First-principles data

With DFT-LDA, we obtain for a (100) surface slab of Au2Cu8Ge (film thickness ~13 Å, plane indexed on the ordered lattice, Pt replacing the outermost Au atoms) an E_vac − E_F of 5.37 eV.

With DFT (PBEsol), we obtain for La(i) (q = 0) in La3W2N6 (space group I4/mmm) (supercell of 33 atoms) a N(E) within ~0.4 eV of E_F of 0.337 states/eV per atom.

With HSE12s, we obtain for the (110) surface of TiNi4Al5 (space group P4/mmm) (film thickness 8.0 Å) a N(E) within ~0.2 eV of E_F of 0.366 states/eV per atom.

With DFT (PBEsol), we obtain for CsUTiTe5 (space group Pmma) a ΔE_f of -0.76 eV/atom.

Calculations on a neutral Ta vacancy in NaBi2TaO6 (space group R3) (40-atom cell, from the pure elements) with r2SCAN meta-GGA yield an energy of formation of 13.67 eV.

With PBEsol+DMFT, we obtain for Ni(Al) (site 2 of 2) in grossite (calcium dialuminate) (substitution level 1/16) a largest persistent d-electron local moment in the paramagnet of 2.691 μB and a largest instantaneous d-electron local moment of 2.737 μB.

With r2SCAN meta-GGA, we obtain for Si(As) (site 1 of 4) in InAl5P2As4 (space group P1) (substitution level 1/8) a lattice parameter a of 3.971 Å, a unit-cell edge length b of 6.643 Å, a lattice constant c of 10.62 Å, an average distance from the dopant site to its 4 nearest neighbors of 2.446 Å and a lattice volume change on a per-atom basis of 0.162 %.

Calculations on ordered WVS2.5Te1.5 (space group P3m1) with HSE06 hybrid DFT yield a N(E) within ~0.4 eV of E_F of 0.171 states/eV per atom, a spin polarisation of the electronic states near the Fermi level of 19.92 % and a maximum local spin moment of 1.293 μB.

Calculations on the (100) surface of TiNb4 (space group C2/m) (film thickness 20.2 Å) with r2SCAN meta-GGA yield an E_vac − E_F of 3.62 eV.

With r2SCAN meta-GGA, we obtain for the (110) surface of Ta3In (space group P4/mmm) (film thickness 7.2 Å) a N(E) within ~0.2 eV of E_F of 0.856 states/eV per atom.

Calculations on V(Tl) (q = 0) (12-fold site) in Tl5Te2Br (space group I4/mcm) (supercell of 32 atoms) with SCAN+rVV10 yield a calculated widest DOS gap near the Fermi level E_F of 0.633 eV and a calculated gap between the highest occupied and lowest unoccupied levels of 0.000 eV.

With PBEsol+D3(BJ), we obtain for the (100) surface of Au2In2Bi (space group Cmc21) (film thickness 8.6 Å) an E_vac − E_F of 4.22 eV.

Calculations on Pb(Si) in chalcopyrite magnesium silicon phosphide (substitution level 1/10) with DFT (PBEsol) yield a calculated widest DOS gap near the Fermi level E_F of 1.281 eV and a calculated gap between the highest occupied and lowest unoccupied levels of 1.281 eV. When undoped MgSiP2 (chalcopyrite, I-42d) is measured, the band gap is 2.34 eV (UV-vis-NIR transmittance).

With DFT (PBEsol), we obtain for the (101) surface of MgHf2Ir3 (space group P4/mmm) (film thickness 15.0 Å) a calculated E_g of 0.00 eV.

Calculations on PtGeTe (space group Pca21) with HISS yield a calculated E_g of 0.50 eV.

With r2SCAN meta-GGA, we obtain for Ca6AuAg (space group I4/mmm) a lattice parameter a of 5.267 Å and a lattice constant c of 19.06 Å.

Calculations on a two-dimensional (2D) nanosheet of diphosphorus trisulfide (space group Pmn21) (1L) with HSE12s yield an E_vac − E_CBM of 3.23 eV.

With r2SCAN meta-GGA, we obtain for the (010) surface of Y7Pd2Se2 (space group Imm2) (15.2 Å film) a N(E) within ~0.2 eV of E_F of 0.989 states/eV per atom.

Calculations on V(Sr) (q = 0) (site 2 of 2) in ordered Sr2NBr0.5I0.5 (space group R-3m) (32-atom supercell, elemental reference states) with r2SCAN meta-GGA yield an energy of formation of 4.42 eV.

Calculations on Y(Pt) (q = 0) (4-fold site) in Y2CrPt3Si4 (space group P-4m2) (supercell of 30 atoms) with r2SCAN meta-GGA yield a N(E) within ~0.4 eV of E_F of 0.330 states/eV per atom, a spin polarisation of the electronic states near the Fermi level of 0.03 %, a cell spin magnetic moment of 9.701 μB and a maximum local spin moment of 3.149 μB.

With BLYP, we obtain for V(Pt) (q = 0) in CaPt4Ag (space group F-43m) (24-atom supercell, elemental reference states) (remark: doubtful: it includes the strain energy of another functional's geometry) an energy of formation of 0.90 eV.

With r2SCAN+SOC, we obtain for C(i) (q = 0) in TaNi4Cu (space group F-43m) (24-atom supercell, elemental reference states) (remark: doubtful: it includes the strain energy of another functional's geometry) an energy of formation of 2.15 eV.

With r2SCAN+rVV10, we obtain for the (010) surface of TaNiP (space group Pnma) (film thickness 3.6 Å) a surface energy per unit area of 2.47 J/m2.

With HSEsol, we obtain for Zr2IrPtSi2 (space group Pmn21) a N(E) within ~0.4 eV of E_F of 0.362 states/eV per atom.